We ran DFT (PBE) on the (101̄0) surface of hexagonal sodium antimonide [P6₃/mmc] (13.9 Å slab) and found that its specific surface energy is 0.64 J/m². We ran BLYP on the (100) surface of ZrTi₄N₅ [C2/m] (4.4 Å slab) and found that its DOS near E_F (about ±0.2 eV) is 0.505 states/eV per atom. We ran r2SCAN+D3(BJ)-ATM on the neutral O vacancy (VO) in Y₂BiO₂ [I4/mmm] (25-atom host supercell) and found that its DOS near E_F (about ±0.4 eV) is 0.226 states/eV per atom. When Cd₂YBiO₄Br₂ [Pm] is calculated with MACE-MPA-0 (machine-learned potential) (remark: doubtful: the cell and its end members may not have kept one structure), the ΔE_mix vs. P21/m CdBiO₂Br and P21/m CdYO₂Br is 2.744 meV/atom. When an atomically thin sheet of Hf₂SSe₂Te is calculated with rev-vdW-DF2 (remark: doubtful: the gap is so narrow that the bands may be crossed or inverted), the calculated band-gap energy is 0.12 eV. When Ta replacing Hf (TaHf) in HfNbC₂ [P4/mmm] (on 1 of 8 sublattice sites) is calculated with DFT (PBEsol), the energy of substitution is 0.53 eV. We ran WC on a sheet of W2MoTe3SSe2 and found that its effective mass of electrons is 0.45 m₀. When the neutral Mg vacancy (VMg) in MgAlB₄ [Immm] (24-atom supercell, referenced to the pure elements) is calculated with DFT (PBEsol), the ΔE_f is 2.18 eV. When the (001) surface of B20 cobalt monosilicide [P2₁3] (11.1 Å slab) is calculated with DFT (PBE), the mean NN distance is 2.313 Å, the slab thickness between the outermost nuclei is 9.565 Å and the shortest interatomic distance is 2.289 Å. When In replacing Zn (InZn) (site 2 of 2) in BeZn₂S₃ [P3m1] (x_In = 12.5%) is calculated with r2SCANh, the calculated maximum bandgap in the neighbourhood of the Fermi energy is 2.264 eV and the calculated HOMO-LUMO gap is 0.000 eV. When RbAuI₃ [C2/m] is calculated with DFT (r2SCAN), the effective mass of electrons is 0.33 m₀. When a sheet of Ge2Sb4Se3Te5 [Cm] (1 layer) is calculated with DFT (r2SCAN), the effective mass of electrons is 0.14 m₀. When the (010) surface of MgZn₂O₃ [Imm2] (9.7 Å slab) is calculated with DFT (PBE) (remark: doubtful: it includes the strain energy of another functional's geometry), the specific surface energy is 0.95 J/m². When the (001) surface of Mo2C [Pbcn] (10.4 Å film) is calculated with DFT (LDA), the work function φ is 4.05 eV. In the lab, Mo2C (phase not stated) shows a work function of 4.74 eV. When an atomically thin sheet of 2H beta-gallium(II) selenide (layer number N = 1) is calculated with DFT (r2SCAN), the valence band maximum below the vacuum level is 6.14 eV. Experiment gives GaSe (P-6m2) an ionisation energy of 5.4 eV (ultraviolet photoemission in ultrahigh vacuum). When InGaAl₈P₁₀ [Pm] is calculated with DFT (PBE), the density ρ is 2.760 g cm⁻³, the mean NN distance is 2.386 Å, the lattice parameter a is 6.796 Å, the b-axis lattice constant is 3.929 Å, the c is 16.16 Å and the β (conventional cell) is 98.04 °.